When tetragonal AlNiGe [P4/nmm, tetragonal] is calculated with DFT (LDA), the calculated VBM–CBM gap is 0.00 eV.
When orthorhombic GaLaO$_3$ (applied [100]–[010] shear of +1.2%) is calculated with DFT (LDA), the calculated direct gap E$_g$,dir is 3.767 eV. In experiments on unstrained GaLaO3 (Pnma), the band gap is 4.4 eV.
When trigonal Zn$_3$CdMg$_2$Te$_6$ [P3m1, trigonal] (+2.4% (0001) biaxial strain, out-of-plane dimension fixed) is calculated with DFT-HSE06, the calculated VBM–CBM gap is 1.91 eV.
We ran DFT-PBEsol on monoclinic Pb$_2$O$_3$ [P2$_1$/c, monoclinic] (at 4 GPa) (remark: without LO-TO splitting) and found that its top zone-centre optical mode is 572 cm^-1.
We ran OFR2 on orthorhombic AlIn$_4$P$_4$Sb [Imm2, orthorhombic] (uniaxial strain ∥ [010]: +1.5%) and found that its calculated direct gap E$_g$,dir is 0.419 eV.
When hexagonal LaKS$_2$ [P6$_3$/mmc, hexagonal] is calculated with DFT-HSE06, the electron effective mass is 0.66 m_e.
When Ge2SnS2Se [P3m1] is calculated with HSEsol, the volume per atom is 22.2 Å³/atom.
We ran PET-MAD-S 1.6 (machine-learned potential) on orthorhombic NbSb$_2$ [Immm, orthorhombic] (remark: doubtful: it relaxed to a cell whose proportions differ from the given one's by over 8%) and found that its enthalpy of formation is 0.37 eV/atom.
We ran PET-OMat-S (machine-learned potential) on monoclinic Rb$_2$GeSeTe [P2$_1$/m, monoclinic] and found that its modulus of rigidity (Hill average) is 3.23 GPa, its E$_{VRH}$ is 8.76 GPa, its ν (Hill average) is 0.356, its polycrystalline longitudinal sound velocity is 2.021 km/s, its transverse sound velocity v$_t$ of the polycrystalline aggregate is 0.954 km/s and its θ$_D$ from elastic constants is 91.87 K.
We ran DFT-r2SCAN on stannite-type SnZnAg$_2$S$_4$ (biaxially strained by -0.5% in the (110) plane) and found that its volume per atom is 22.8 Å³/atom.
When Rh2PdAl [P4/mmm] (on the lattice of Rh2CuAl) is calculated with PBEsol+SOC, the electronic DOS in a window of about ±0.2 eV centered on the Fermi energy is 0.876 states/eV per atom.
We ran MACE-MPA-0 (machine-learned potential) on monoclinic Ag$_2$P$_2$O$_7$ [C2/m, monoclinic] (applied [001]–[010] shear of +1.12%) and found that its lowest ω$_{opt}$(Γ) (< 0 if imaginary) is 17.13 cm^-1.
When orthorhombic NiTa [Cmcm, orthorhombic] is calculated with DFT-r2SCAN, the mass per unit volume is 13.93 g/cm3, the mean nearest-neighbour distance is 2.499 Å, the a-axis length is 3.036 Å, the b-axis lattice constant is 9.674 Å, the lattice constant c is 3.890 Å and the average distance from the Ni site to its 11 nearest neighbors is 2.652 Å.
When rhombohedral SnPb [R$\bar{3}$m, rhombohedral] (uniaxial strain ∥ [1$\bar{1}$00]: -3%) is calculated with DFT (LDA), the lowest ω$_{opt}$(Γ) (< 0 if imaginary) is 22.19 cm^-1.
We ran PET-OMat-S (machine-learned potential) on trigonal Zn$_2$HgMgTe$_4$ [P3m1, trigonal] and found that its B$_0$ is 37 GPa.
We ran DFT-HSE06 on WNi6Zn [P4/mmm] (+2% biaxial strain in the (001) plane) and found that its electronic DOS in a window of about ±0.2 eV centered on the Fermi energy is 0.208 states/eV per atom, its E$_{strain}$ is 8.010 meV per atom and its average of the two in-plane principal stresses (tension taken as positive) is 5.398 GPa.